Computed values

- SnPt2Ba2SbGe4 in Amm2, orthorhombic: GGA-PBEsol formation energy -0.70 eV/atom
- GdGa3O6 in R3, -2.4% uniaxial strain along [0001]: PET-OMat-S (machine-learned potential) strain energy 3.643 meV atom⁻¹, tension-positive uniaxial stress -4.428 GPa
- L11 CuAu: PET-OMAD-S (machine-learned potential) cell volume per atom 14.5 Å³ per atom; vs lab value: CuAu (P4/mmm): volume = 14.39 Å³/atom (diffraction)
- CuCs5SbAs in R3m, rhombohedral: optPBE-vdW calculated direct band gap 1.192 eV
- AlGa4P3Sb2 in R3m, rhombohedral, fixed Ga4AlAs3Sb2 cell: GGA-PBEsol frequency of the lowest Γ-point optical mode (negative values denote imaginary frequencies) 39.69 1/cm
- ordered Sr0.5Ca0.5Au in Amm2, orthorhombic: DFT-LDA formation energy -0.75 eV/atom
- CuSr in R-3m, rhombohedral: GGA-PBEsol formation energy -0.06 eV/atom
- Rb3Cl2Br in P-3m1: GGA-PBEsol calculated direct band gap 4.436 eV
- SrNbP2O8 in C2/m: SevenNet-0 (machine-learned potential) formation energy -2.57 eV/atom
- Ru6Hf2B in Fm-3m, cubic, fixed Nb2Ru6B cell: GGA-PBEsol ρ(300 K) 34.2 μΩ-cm
- Al2BP2As in P3m1, -1.5% biaxial strain in the (10-10) plane: HSE calculated direct band gap 2.017 eV
- Al2InP2As in I-4m2, tetragonal, under biaxial strain of -4.5% in the (110) plane: HSE03 calculated direct band gap 1.957 eV, strain energy 37.10 meV atom⁻¹, mean in-plane normal stress in the tension-positive convention -6.014 GPa
- In3Sc2La in P4/mmm, tetragonal: WC DOS near EF (about ±0.4 eV) 0.803 states/eV per atom
- AuSr2P in R-3m, rhombohedral: GGA-PBEsol calculated band gap Eg 0.33 eV
- VSe in P-6m2, hexagonal, fixed TiSe cell: DFT-LDA DOS near EF (about ±0.2 eV) 0.979 states/eV per atom, Fermi-surface average of vF 2.810 10⁵ m/s
- Ba2TiTaO6 in Fm-3m: r²SCAN density 7.492 g/cc, mean nearest-neighbour (NN) spacing 2.189 Å, unit-cell parameter a 8.100 Å, Ti-site bond length averaged over the 6 nearest neighbours 2.032 Å
- AlCu2Ni in F-43m, cubic, fixed PtCu2Al cell: r²SCAN+rVV10 DOS near EF (about ±0.2 eV) 0.420 states/eV per atom, Fermi-surface average of vF 7.961 10⁵ m/s, largest local spin magnetic moment μ_spin 0.000 μB
- ordered In0.5Al0.5S in C2/c, monoclinic: MACE-MPA-0 (machine-learned potential) formation energy -0.80 eV/atom
- ordered NbS0.75Se1.25 in P3m1, trigonal, under uniaxial strain of -2.4% in the [1-100] direction: HSE06+D3(BJ) calculated band gap Eg 0.00 eV
- Zn2InY3 in P4/mmm, tetragonal: vdW-DF2 cell volume per atom 25.6 Å³ per atom
- LuY2N3 in Imm2: GGA-PBEsol formation energy -1.56 eV/atom
- TaScCa2O6 in P4/mmm, tetragonal: HSEsol calculated direct band gap 4.457 eV
- AlCd3ScO6 in R3m, rhombohedral, P = 8 GPa: HSE cell volume per atom 12.7 Å³ per atom
- GaRh2Ba in R-3m, rhombohedral: PET-OMAD-S (machine-learned potential) (remark: without LO-TO splitting) highest-frequency Γ mode without LO–TO splitting 223 1/cm
- MoTa3C4 in Pmmm, orthorhombic: GGA-PBEsol elastic Debye temperature θD 605.6 K
- SnGe2SeTe2 in P3m1: r²SCAN+rVV10 cell volume per atom 27.4 Å³ per atom
- Ti2Ge in I4/mcm, tetragonal, fixed Hf2Ge cell: DFT-LDA DOS near EF (about ±0.2 eV) 0.667 states/eV per atom
- Cs2SeBr6 in Fm-3m, cubic: RS-DDH calculated band gap Eg 3.24 eV
- V2ScLuO8 in I-4m2, tetragonal: WC formation energy -3.16 eV/atom
- La3Y2LuSb3Bi3 in Cm, monoclinic: vdW-DF-cx calculated band gap Eg 0.00 eV
- Sc2AlN3 in C2/m, +2.25% shear strain between [010] and [100]: r²SCAN frequency of the lowest Γ-point optical mode (negative values denote imaginary frequencies) 52.52 1/cm
- Ga2InSb3 in I-4m2, tetragonal: GGA-PBEsol calculated band gap Eg 0.00 eV